DFT results

Within optB88-vdW, β-InSe [P6_3/mmc] is found to have a bulk elastic modulus of 26 GPa. When InSe (3-layer polytype, R3m) is measured, the bulk modulus is 24 GPa (single crystal, single-crystal X-ray diffraction under pressure). Within MACE-MPA-0 (machine-learned potential), Sc2YAlO6 [R3] is found to have a bulk elastic modulus of 169 GPa. ZnGa6SiN8 [P-42m] was studied in PET-OMat-S (machine-learned potential), where its bulk elastic modulus equals 169 GPa. GeC [Fm-3m] (lattice parameters set to SiC values) was studied in GGA-PBEsol, where its bulk elastic modulus equals 443 GPa. Within Stillinger-Weber (force field), Cd2Hg3S3Se2 [R3m] is found to have a bulk elastic modulus of 59 GPa. Within GGA-PBEsol, SnZrSi2O8 [I-4m2] is found to have a bulk elastic modulus of 209 GPa. CsPbCl3 [Pm-3m] (lattice parameters set to CsHgCl3 values) was studied in PET-OMat-S (machine-learned potential), where its bulk elastic modulus equals 47 GPa. Measurements on unstrained CsPbCl3 (cubic perovskite, Pm-3m) find a bulk modulus of 20.5 GPa (single crystal, 323 K, adiabatic, Hill average from single-crystal elastic constants, ultrasonic pulse). Within r2SCAN+rVV10, LaB6 [Pm-3m] is found to have a bulk elastic modulus of 182 GPa. Measurements on LaB6 (Pm-3m) find a bulk modulus of 163.2 GPa (single crystal, 300 K, from measured elastic constants, sound velocity). Within r²SCAN, Li3Cd [Fm-3m] is found to have a bulk elastic modulus of 23 GPa. Within MACE-MPA-0 (machine-learned potential), Ca2AuScO4 [P4/mmm] is found to have a bulk elastic modulus of 103 GPa. Within PET-OMat-S (machine-learned potential), PdCoB2 [P2_1/m] is found to have a bulk elastic modulus of 230 GPa. Fe2CoPd [R-3m] was studied in PET-OMat-S (machine-learned potential), where its bulk elastic modulus equals 167 GPa.